Y4AgAuMg2 (P4/nmm) (2 + 2 superlattice) was studied in r²SCAN, where its N(E) within ~0.4 eV of E_F equals 0.819 states/eV per atom. ZrNbGa (P4/nmm) was studied in PBEsol+DMFT, where its largest long-lived d-shell local moment in the paramagnetic state equals 0.099 Bohr magnetons, its instantaneous d-shell moment (maximum over sites) equals 1.737 Bohr magnetons and its quasiparticle mass renormalization equals 1.057. Within PET-OMat-S (machine-learned potential), TaAlSi (Pmn21) (2 + 2 superlattice) is found to have a Debye characteristic temperature from elastic data of 352.9 K. RbKAgP (Ama2) was studied in r²SCAN (remark: doubtful: two programs disagree under PBEsol), where its hole effective mass (harmonic mean over directions) equals 2.423 m_e. the Zn-Ga-Mg compound Zn2GaMg (C2/m) was studied in GGA-PBEsol, where its average volume per atom equals 16.4 Å³ per atom. ScAlTe2 (P-6m2) (2 + 2 superlattice) was studied in GGA-PBEsol, where its bulk modulus K equals 44 GPa. Within HSE12s, the nickel boride Ni2B (I4/mcm) is found to have an average volume per atom of 8.4 Å³ per atom. When Ni2B (I4/mcm) is measured, the volume is 8.82 Å³/atom (diffraction). Within AM05, the Ir-Co-Ni compound Ir2CoNi (I-4m2) is found to have a calculated E_g of 0.00 eV. Within PBEsol+D3(BJ), an atomically thin sheet of GaAlSeS (remark: doubtful) is found to have a valence band maximum below the vacuum level of 5.44 eV. NbMo5 (C2/m) was studied in PBEsol+DMFT, where its largest long-lived d-shell local moment in the paramagnetic state equals 0.089 Bohr magnetons, its instantaneous d-shell moment (maximum over sites) equals 1.756 Bohr magnetons and its quasiparticle mass renormalization equals 1.098. the vanadium indium carbide V2InC (P6_3/mmc) was studied in GGA-PBEsol, where its N(E) within ~0.4 eV of E_F equals 0.664 states/eV per atom. Within HSEsol, an atomically thin sheet of ordered GaTe0.5Se0.5 (two layers, parallel, Se over a hollow) (remark: doubtful) is found to have a valence band maximum below the vacuum level of 5.30 eV.